1. TiSn4S5Se5, neutral S antisite on the Se site (site 5 of 5) in a sheet, supercell size: 30 atoms, reference: pure elements: GGA-PBEsol (remark: doubtful: it relaxed to a cell whose proportions differ from the given one's by over 8%) defect formation energy -0.20 eV
2. (001)-oriented SrRhAs surface [#198], 13.0 Å thin film: HSE calculated E_gap 0.00 eV
3. (11-20)-oriented IrCo2AgAl4 surface [#166], 6.3 Å thin film: HSE work function 4.92 eV
4. NaAu3HfTe4 [#215], neutral vacant Hf site, periodic cell with 36 atoms: SCAN+rVV10 (remark: doubtful: the moment doesn't fit the electron count, so bands are partly filled on this k-mesh) total magnetic moment per cell 1.15 Bohr magnetons, maximum local spin moment 0.109 Bohr magnetons
5. Sc2CoGa [#225], neutral vacant Co site, periodic cell with 32 atoms: HSEsol (remark: not the ground state) DOS within ~0.4 eV of EF 0.372 states/eV per atom, electron spin polarization in an energy window around EF 5.37 %, total magnetic moment per cell 9.06 Bohr magnetons, maximum local spin moment 1.894 Bohr magnetons
6. Pd3B2 [R-3c]: HSE E_form -0.25 eV atom⁻¹
7. CoPd [Pmma]: GGA-PBEsol (remark: doubtful) net magnetic moment μ 1.11 μB/atom [experiment: CoPd (alloy, Fm-3m): saturation moment per atom = 1.165 μB (magnetic induction)]
8. (001)-oriented BaPd4Ge4 surface [#87], 9.5 Å thin film: WC work function 4.63 eV
9. MgZnTe2 [#31]: HSE calculated E_gap 2.60 eV
10. (110)-oriented Fe3Pd5 surface [#123], 9.6 Å thin film: EAM (force field) surface energy σ 1.70 J/m^2
11. PrZn3P3 [#194], Ga on the Zn site (3-fold site), 1/18 substitution: HSE (remark: doubtful: the cells may be in different spin or electronic states, so their differences needn't come from the stated change) DOS within ~0.4 eV of EF 0.105 states/eV per atom, electron spin polarization in an energy window around EF 26.42 %, total magnetic moment per cell 12.71 Bohr magnetons, maximum local spin moment 2.001 Bohr magnetons
12. Mg2LaZn2 [I4/mmm], (100) surface, 4.3 Å film: r2SCAN+SOC calculated E_gap 0.00 eV
13. Sr2Au6Zn3 [#167], neutral vacant Sr site, supercell size: 44 atoms, reference: pure elements: vdW-DF-C09 (remark: doubtful: it includes the strain energy of another functional's geometry) defect formation energy 4.98 eV
14. CaMnF6 [C2/m], (100) surface, 11.7 Å film: HSE surface energy σ 0.30 J/m^2
15. CdZn5O6 [#6]: r²SCAN unit-cell parameter a 5.677 Å, lattice constant b 3.264 Å, unit-cell edge length c 8.065 Å
16. YLuS2Te [C2]: PET-OMat-S (machine-learned potential) K0 48 GPa
17. (110)-oriented LaN2 surface [#225], 8.1 Å thin film: GGA-PBEsol (remark: doubtful: the cells may differ in a second way, such as a distortion that only some of them made, so their differences needn't come from the stated change) work function 1.84 eV
18. NbMo3Se6Te2 [#1], Sb on the Se site (site 1 of 6), 1/12 substitution: r2SCAN+D3(BJ) energy of substitution 1.79 eV
19. Fe2P2O7, (010) film, about 12 Å thick, with Co for the outermost Fe: HSE (remark: doubtful: this k-mesh is coarse for a metal) CBM depth below vacuum 3.22 eV
20. (110)-oriented Ir3Se2Te4 surface [#12], 11.6 Å thin film: r²SCAN DOS within ~0.2 eV of EF 0.327 states/eV per atom
21. CaCrF5 [C2/m], Fe substituting for Cr (site 1 of 2), 1 in 4: PBEsol+DMFT largest local d moment surviving at long times in the paramagnet 4.827 Bohr magnetons, largest instantaneous d-electron local moment 4.843 Bohr magnetons
22. Ag5Al [#65], neutral vacant Ag site (site 2 of 3), periodic cell with 36 atoms: GGA-PBEsol DOS within ~0.4 eV of EF 0.301 states/eV per atom
23. W2Ag2CuAl3 [#99], Ti on the W site (next to 4 Ag, 4 Al and 4 Cu), 1/8 substitution: LDA DOS within ~0.4 eV of EF 0.646 states/eV per atom
24. Ta4WRu, thin film exposing the (110) face, thickness ≈ 9 Å, Fe substituted for the outermost Ru: GGA-PBEsol DOS within ~0.2 eV of EF 0.794 states/eV per atom
25. HfSnTe4 [#36], neutral Xe interstitial, supercell size: 36 atoms, reference: pure elements: PET-MAD-S 1.6 (machine-learned potential) (remark: doubtful: it includes the strain energy of another functional's geometry) defect formation energy 3.28 eV
26. SrLaCuTe3 [P21/m], (010) surface, 8.7 Å film: GGA-PBEsol CBM depth below vacuum 3.44 eV
27. MgTiPd14 [P4/mmm], neutral Mg-on-Pd antisite (site 2 of 5), 32-atom cell: GGA-PBEsol (remark: doubtful: the average over energy may be far from the value at the Fermi level itself, and can even change the other way) DOS within ~0.4 eV of EF 0.981 states/eV per atom
28. WNiSi, thin film exposing the (001) face, roughly 10 angstroms thick, using the ordered phase's crystallographic axes, outermost tungsten atoms replaced by cobalt: HSE calculated E_gap 0.00 eV
29. TaNb2Rh3 [#123], W on the Ta site, 1/4 substitution: r²SCAN energy of substitution 0.72 eV
30. magnesium hexafluorostannate (MgSnF6) [#148], (11-20) surface plane, 5.3 Å thin film: HSE average nearest-neighbor distance 1.914 Å, distance between the top and bottom atomic planes of the slab 6.090 Å, smallest interatomic separation 1.867 Å
31. Cu3SbS4 [#31], Si on the Cu site (site 1 of 2), 1/12 substitution: BEEF-vdW DOS within ~0.4 eV of EF 0.467 states/eV per atom
32. TaMo3S7Te [#156], neutral Ta self-interstitial, periodic cell with 36 atoms: r2SCAN+rVV10 maximum atomic displacement in the host lattice 0.160 Å